Calculated properties

CuFe3Sc2(10-10) surface (#194), 8.3 Å slab by r2SCAN+rVV10 (remark: doubtful: it includes the strain energy of another functional's geometry) -> surface formation energy 2.0 J/m²
TiCdInCl6(11-20) surface (#149), 6.6 Å slab by DFT (PBEsol) -> IP 4.5 eV
Bi8O8TeS3 (#12) by HSE06 hybrid DFT -> computed Eg 0.8 eV
CdHgGeSe4 (I-4), neutral Cd-on-Hg antisite, 35-atom cell, from the pure elements by r2SCAN meta-GGA -> formation enthalpy -1.0 eV
TaMo5Mn2Ru4 (I4mm) by MACE-MPA-0 (machine-learned potential) -> VRH shear modulus G 61.24 GPa, VRH Young's modulus 167.7 GPa, highest phonon frequency at q = 0 for the cell used in the calculation 208.8 cm^-1, ν (Hill average) 0.369, polycrystalline longitudinal sound velocity 5.136 km s⁻¹, polycrystalline transverse sound velocity 2.339 km s⁻¹
In6As5P (#157) by HSE06 hybrid DFT (remark: doubtful: it includes the strain energy of another functional's geometry) -> ΔH_mix relative to InP (P63mc) and InAs (P63mc) 1.566 meV per atom
In7P2Sb5 (#8), neutral antisite indium on the antimony sublattice (site 4 of 5), relative to the pure elements, supercell of 42 atoms by SevenNet-l3i5 (machine-learned potential) -> formation enthalpy 0.7 eV
AuPd7 (#225), platinum-for-palladium substitution (next to 2 Au and 10 Pd), 1 out of 28 by r2SCAN+rVV10 -> ΔE_sub 0.0 eV
Pd2TeSeO6 (#8) by r2SCAN+rVV10 (remark: doubtful) -> harmonic average of the effective mass of holes over crystal directions 2.279 m_0
AgAuSb(110) surface (#216), 9.1 Å slab by DFT (PBEsol) -> WF 4.7 eV
NbTiZr2N4 (#187), neutral antisite zirconium on the niobium sublattice, relative to the pure elements, supercell of 72 atoms by N12 (remark: doubtful: it includes the strain energy of another functional's geometry) -> formation enthalpy -1.2 eV
ordered Sr0.75Ca0.25Al2 (#156) by DFT (PBEsol) -> density of states within about 0.4 eV of the Fermi energy 0.492 states/eV per atom
BiSb2As5Te6 (#6) by r2SCAN meta-GGA -> mean nearest-neighbour (NN) distance of bismuth for a coordination number of 3 2.816 angstrom, mean nearest-neighbour (NN) distance of antimony for a coordination number of 3 2.875 angstrom
ZnPb2O2Cl2 (#12), two-dimensional crystal, 2 monolayers by vdW-DF-cx -> computed Eg^dir 2.754 eV
Nb5S2 (P-1), neutral S-on-Nb antisite (13-fold site), 28-atom cell by TM -> density of states within about 0.4 eV of the Fermi energy 0.697 states/eV per atom
TaPd2 (Immm), Hf substituting for Ta, 1 in 9 by HSE06 hybrid DFT -> density of states within about 0.4 eV of the Fermi energy 0.458 states/eV per atom
ZnAs2 (P21/c) by HSE06 hybrid DFT -> computed Eg 0.9 eV; vs observed: band gap = 0.98 eV (300 K, exciton line in transmission plus binding energy)
IrNiSr3O6 (#167), indium-for-nickel substitution, 1 out of 4 by HSE06 hybrid DFT (remark: doubtful) -> computed largest gap near EF 1.794 eV, computed energy gap between occupied and unoccupied states 0.319 eV, total spin magnetic moment of the cell 3 Bohr magnetons, largest single-site spin moment (m_max) 1.694 Bohr magnetons
InS (Pnnm) by HSE06 hybrid DFT -> computed largest gap near EF 2.185 eV, computed energy gap between occupied and unoccupied states 2.185 eV; vs observed: band gap = 1.9 eV (orthorhombic)
VNb2HfN4(11-20) surface (#156), 4.4 Å slab by HSE06 hybrid DFT (remark: doubtful: it includes the strain energy of another functional's geometry) -> surface formation energy 2.5 J/m²
CoAs2O6(10-11) surface (#162), 6.1 Å slab by HISS (remark: not the ground state) -> electron affinity χ 4.4 eV
AgSbSe3(100) surface (#12), 13.6 Å slab by HSE06 hybrid DFT (remark: doubtful: it includes the strain energy of another functional's geometry) -> surface formation energy 0.3 J/m²
Al3CoLa3Si2(10-10) surface (#189), 6.1 Å slab by r2SCAN+rVV10 -> computed Eg 0.0 eV
LuAuAl (P31m) by r2SCAN meta-GGA -> unit-cell parameter a 7.131 angstrom, lattice parameter c 4.045 angstrom